r2SCAN+rVV10 predicts that Fe(110)/Zr3GeO8(103) (remark: this method failed a lab check: work of separation) has a work of separation of 2.30 J/m2.

r²SCAN gives an AlPt electrode on amorphous ZrO2 (remark: a learned potential made the glass) a separated-electrode WF of 4.38 eV and a work of separation W_sep without relaxation of 2.14 J/m2.

r2SCAN+rVV10 gives Ar(110)/BaSb2O6(10-12), coincidence cell 2 a work of separation of 0.101 J/m2, a d_min (film–substrate) of 3.18 Å and an interface dipole potential step ΔV of -0.0600 eV.

HSE06+SOC gives Si/Si0.1875Ge0.8125 on Si0.75Ge0.25(110) a band offset CBM(Si0.1875Ge0.8125) − CBM(Si) of 0.302 eV, a band offset VBM(Si) − VBM(Si0.1875Ge0.8125) of -0.753 eV, a calculated Eg(Si) of 1.05 eV and a calculated Eg(Si0.1875Ge0.8125) of 0.601 eV.

r2SCAN+rVV10 with HSE06 band edges predicts that an AuSn(0001)/hexagonal Si3N4(10-10) stack (remark: this method failed a lab check: a barrier's change between two metals on one substrate) has an n-type SBH of 3.98 eV and a p-type SBH of 1.81 eV.

r2SCAN+rVV10 predicts that body-centered cubic W(110)/Mo(110) has a work of separation of 7.23 J/m2, a d_min (film–substrate) of 2.73 Å and a contact potential difference (CPD) of 0.300 eV.

r2SCAN+rVV10 gives P63/mmc AuSn(0001) on I4/mcm KInTe2(100) (remark: this method failed a lab check: work of separation) a work of separation of 0.484 J/m2.

r²SCAN gives rock-salt HfN in Fm-3m an atomic volume of 12 Å3/atom. Experimentally, it has a volume of 11.53 Å³/atom (diffraction).